compound  symmetry  system  functional  remark  top zone-centre optical mode [cm⁻¹]  measured
HfSnSSe3  #156  under 4.5 GPa pressure  DFT (LDA)  without LO-TO splitting  346  -
Zn2SSe  #186  -  DFT-PBE  without LO-TO splitting  318  -
MgHgO2  #156  -  PET-OMat-S (machine-learned potential)  without LO-TO splitting  567  -
SnSi7  Amm2  +2% biaxial strain in the (001) plane  CHGNet 0.3.0 (machine-learned potential)  without LO-TO splitting  357  -
Hf4In2BO  P-3m1  -  PET-OMat-S (machine-learned potential)  without LO-TO splitting  559  -
BiSbSe2Te  #160  +1.2% biaxial strain parallel to (0001)  DFT (LDA)  without LO-TO splitting  177  unstrained BiSbSe2Te (R3m): highest zone-centre phonon 186.6 cm⁻¹ (5 K, polarised Raman scattering)
HfMn  #221  -  MACE-MPA-0 (machine-learned potential)  without LO-TO splitting  168  -
ZB InAs  -  +1% uniaxial strain parallel to [111]  DFT-PBE  without LO-TO splitting  200  unstrained InAs (F-43m): highest zone-centre phonon 214.8 cm⁻¹